DFT results

Task: estimate the an optimally tuned hybrid with spin-orbit coupling result for SrY2Se4 (space group P2/m).
Answer: calculated band gap 2.56 eV

Task: estimate the r2SCAN+U result for UWO5 (space group P2221).
Answer: ρ_calc 8.49 g cm⁻³ and E_hull (compound itself excluded from the hull) 16 meV atom⁻¹

Task: estimate the r2SCAN+U result for iron oxyhydroxide (space group P2_1/c).
Answer: shear modulus 102 GPa and Young's modulus 256 GPa

Task: estimate the r2SCAN result for NbWC2 (space group Pnma).
Answer: ρ_calc 11.41 g cm⁻³, E_hull (compound itself excluded from the hull) 211 meV atom⁻¹, energy of cohesion 7.61 eV/atom and electronic density of states at the Fermi level N(E_F) 0.25 per eV per atom

Q: What does PBE give for NbAu2 (space group P6/mmm)?
A: The formation energy is -0.15 eV/atom.

Task: estimate the r2SCAN result for Li12Mg17 (space group I-43m).
Answer: formation energy -0.03 eV/atom

Q: What does r2SCAN give for NaEuOs4P4 (space group P4/mmm)?
A: The ρ_calc is 10.54 g cm⁻³, the energy of cohesion is 5.53 eV/atom and the electronic density of states at the Fermi level N(E_F) is 0.39 per eV per atom.

Task: estimate the an optimally tuned hybrid (PBE-based) result for cesium lead chloride (space group P-1).
Answer: optimally tuned α_SR 42.0 % and Wannier spread Ω of the orbital used for tuning 1.56 Å²

Task: estimate the HSEsol result for CsCdAs (space group P4/nmm).
Answer: net magnetic moment μ 0.00 μ_B/atom

Task: estimate the r2SCAN+rVV10 result for beta-V2O5 (space group P21/m) (element: Li).
Answer: mean binding energy of lithium atoms occupying interstitial voids 3.28 eV/atom, average Li insertion potential vs. Li metal 3.28 V, relative volume change on filling with lithium 10.6 %, lithium atoms accommodated per host formula unit 1 and energy above the convex hull of competing phases when fully loaded with lithium 29 meV atom⁻¹

Task: estimate the r2SCAN result for D8m pentavanadium trisilicide.
Answer: net magnetic moment μ 0.00 μ_B/atom

Task: estimate the r2SCAN+rVV10 result for cesium tetraiodomercurate (space group P2_1/m).
Answer: ρ_calc 4.90 g cm⁻³, E_hull (compound itself excluded from the hull) -5 meV atom⁻¹ and energy of cohesion 2.36 eV/atom

Q: What does HSE06 give for rock-salt potassium fluoride?
A: The calculated band gap is 8.26 eV.
Experimentally, it has a band gap of 11.0 eV (NaCl structure, approximate value).

Q: What does PBEsol give for V3WMn8Al2Si2 (space group P4/mmm)?
A: The net magnetic moment μ is 0.30 μ_B/atom.

Task: estimate the r2SCAN+U result for Co3TiO5 (space group C2) (remark: the magnetic order is undecided).
Answer: spontaneous magnetization 0.00 T and E(lowest non-FM order) − E(FM) -19.7 meV per magnetic atom

Task: estimate the r2SCAN+rVV10 result for Tl3AsS3 (space group R3m).
Answer: formation energy -0.39 eV/atom

Task: estimate the r2SCAN result for Rb2AgF5 (space group P4/mmm).
Answer: net magnetic moment μ 0.00 μ_B/atom

Q: What does HSE06 give for scandium aluminate perovskite?
A: The calculated band gap is 6.60 eV.

Q: What does r2SCAN+U give for VTcCl6 (space group P-31m)?
A: The ρ_calc is 2.75 g cm⁻³.

Q: What does r2SCAN give for 9R-barium metasilicate?
A: The calculated band gap is 4.32 eV.

Task: estimate the r2SCAN+rVV10 result for LiAg2O4 (space group P2/m).
Answer: net magnetic moment μ 0.00 μ_B/atom

Task: estimate the r2SCAN+U result for Co(HF2)3 (space group C2/m).
Answer: volume 9.4 Å^3/atom

Q: What does r2SCAN give for Gd3GaO6 (space group Cmc21)?
A: The volume is 13.9 Å^3/atom.
Experiment gives Gd3GaO6 (Cmc21) a volume of 13.89 Å³/atom (diffraction).

Q: What does r2SCAN+rVV10 give for Sn6As2Te3 (space group R-3m)?
A: The net magnetic moment μ is 0.00 μ_B/atom.

Task: estimate the r2SCAN+rVV10 result for LuAgOSe (space group P4/nmm).
Answer: net magnetic moment μ 0.00 μ_B/atom

Task: estimate the r2SCAN+rVV10 result for BaCrSb (space group P4/nmm).
Answer: net magnetic moment μ 0.00 μ_B/atom

Task: estimate the HSE06 result for lithium calcium germanate (space group I-42m).
Answer: calculated minimum direct band gap 6.29 eV

Q: What does r2SCAN give for CrRuAs (space group Pnma)?
A: The formation energy is -0.30 eV/atom.

Task: estimate the r2SCAN result for Li5NiN2 (space group P6/mmm).
Answer: ρ_calc 2.33 g cm⁻³, E_hull (compound itself excluded from the hull) 10 meV atom⁻¹, energy of cohesion 3.17 eV/atom and electronic density of states at the Fermi level N(E_F) 0.29 per eV per atom

Task: estimate the HSE06+D3 result for Na4NbS2F3 (space group P3m1).
Answer: volume 13.9 Å^3/atom

Task: estimate the a study of an altermagnet's splitting in HSE06 (with r2SCAN's k-mesh correction) result for NaMn2AsTe (space group I4mm).
Answer: mean altermagnetic spin-splitting energy calculated with the HSE06 hybrid functional 0.255 eV

Q: What does r2SCAN+D4 give for bismuth dioxide (space group P2/c)?
A: The ρ_calc is 9.28 g cm⁻³ and the E_hull (compound itself excluded from the hull) is 33 meV atom⁻¹.